Y2TiLi6 (P6/mmm) by MACE-MPA-0 (machine-learned potential) => shear modulus (Hill average) 13.40 GPa, Young's modulus (Hill average) 34.97 GPa, elastic constant C11 46.27 GPa, elastic constant C12 26.06 GPa, elastic constant C13 21.01 GPa, elastic constant C33 41.13 GPa
hexagonal ZnTe (P6<sub>3</sub>mc, no. 186), (10-10) in-plane biaxial strain of -2.4%, no out-of-plane cell relaxation by TASK => electron effective mass 0.22 m_e [lab value: unstrained ZnTe (phase not stated): electron mass 0.122 m_e (3.5 K, cyclotron resonance)]
karelianite (V<sub>2</sub>O<sub>3</sub>) by SCAN (remark: doubtful: it includes the strain energy of another functional's geometry) => formation energy -2.72 eV/atom [lab value: formation enthalpy -1226.7 kJ/mol]
hexagonal WC (P-6m2, no. 187), uniaxial strain ε = -1.5% along [11-20] by DFT-HSE06 => theoretical band gap 0.00 eV [lab value: unstrained WC (P-6m2): band gap 0 eV (a metal, no gap)]
AgCoCu<sub>2</sub>Al<sub>6</sub> (P3m1, no. 156) by mBEEF => density of states within about 0.2 eV of the Fermi level 0.195 states/eV per atom
SrNi2Ge2 (I4/mmm) by DFT-HSE06 => volume 18.0 Å³/atom
CoAg<sub>3</sub>Au<sub>2</sub>Sn<sub>8</sub> (Pm, no. 6) by DFT-HSE06 => density of states within about 0.4 eV of the Fermi level 0.353 states/eV per atom
Y<sub>2</sub>ZrIr<sub>3</sub> (P4/mmm, no. 123), +2% equibiaxial strain in (001) by v2-sregTM (remark: doubtful) => density of states within about 0.2 eV of the Fermi level 0.631 states/eV per atom
Hf<sub>4</sub>N<sub>2</sub>O<sub>5</sub> (I4cm, no. 108) by DFT-HSE06 => volume 11.7 Å³/atom
CsRbZnFeH<sub>6</sub> (P3m1, no. 156) by DFT-r2SCAN => theoretical smallest direct gap 2.124 eV
C<sub>2</sub>As<sub>2</sub>O<sub>6</sub>S<sub>2</sub> (C2/c, no. 15), pressure: 6 GPa by HSE12s (remark: doubtful) => electron effective mass 2.30 m_e
FeIrPdMn (I-4m2, no. 119) by PET-OMat-S (machine-learned potential) => shear modulus (Hill average) 74.97 GPa, Young's modulus (Hill average) 180.2 GPa, elastic constant C11 144.8 GPa, elastic constant C12 44.48 GPa, elastic constant C13 89.63 GPa, elastic constant C33 227.9 GPa
TiFe3Al2 (P4/mmm), -3.6% biaxial strain in the (001) plane, other dimensions held by PBEsol+SOC => density of states within about 0.2 eV of the Fermi level 0.932 states/eV per atom, largest spin moment on one atom 0.822 μB, largest orbital moment on one atom, in size 0.044 μB
ordered Hf<sub>0.2</sub>Zr<sub>0.8</sub>Zn (P4/mmm, no. 123) by DFT-HSE06 => lowest optical phonon at the zone centre (negative if imaginary) 60.53 cm⁻¹
MgGaF<sub>5</sub> (P-1, no. 2) by DFT-PBEsol => mean electronic relative permittivity 2.178, long-wavelength refractive index (mean over directions) 1.476
ordered NaBa<sub>0.5</sub>Sr<sub>0.5</sub>BO<sub>3</sub> (Cm, no. 8) by PET-OMAD-S (machine-learned potential) => volume 12.8 Å³/atom
TaNb<sub>2</sub>VO<sub>10</sub> (Cm, no. 8), pressure: 6 GPa by DFT-r2SCAN => electron effective mass 0.82 m_e
HgBr2 (Cmc21), at 3 GPa by SevenNet-l3i5+D3(BJ) (machine-learned potential) => volume 26.7 Å³/atom [lab value: HgBr2 (Cmc21) at ambient pressure: volume 32.73 Å³/atom (diffraction)]
C<sub>20</sub>H<sub>8</sub>N<sub>2</sub>S<sub>4</sub> (P2<sub>1</sub>, no. 4), pressure: 1.5 GPa by optPBE-vdW (remark: doubtful) => hole mass (harmonic mean over directions) 6.668 m_e
Ta2GaC (R-3m) by DFT-PBEsol => elastic Debye temperature 325.4 K
Rh<sub>3</sub>Zn<sub>2</sub>In (P4/mmm, no. 123) by MS0 (remark: doubtful: the cell isn't fully relaxed) => density of states within about 0.2 eV of the Fermi level 0.347 states/eV per atom
SnZrGe2O8 (P-42m) by WC (remark: doubtful: it includes the strain energy of another functional's geometry) => formation energy -1.93 eV/atom
KBe<sub>2</sub>BO<sub>3</sub>H<sub>2</sub> (R32, no. 155) by DFT-PBEsol => electron effective mass 0.74 m_e
In<sub>3</sub>BP<sub>2</sub>Sb<sub>2</sub> (Cm, no. 8) by DFT-r2SCAN => density 5.322 g/cm³, mean distance to the nearest neighbour 2.407 Å, lattice constant a 13.99 Å, lattice constant b 4.081 Å, lattice constant c 7.323 Å, β of the conventional cell 99.49 °